{"formula": "zinc-blende boron arsenide", "xc": "PBE0", "low-frequency dielectric constant": 8.9}
{"formula": "barium magnesium fluoride", "sg": "Cmc2₁", "xc": "HSEsol", "unit cell dimension a [Å]": 4.072, "lattice constant b [Å]": 14.458, "lattice parameter c [Å]": 5.796, "expt.": "a = 4.121, b = 14.488, c = 5.815 Å (150 K, diffraction, on the paper's own axes)"}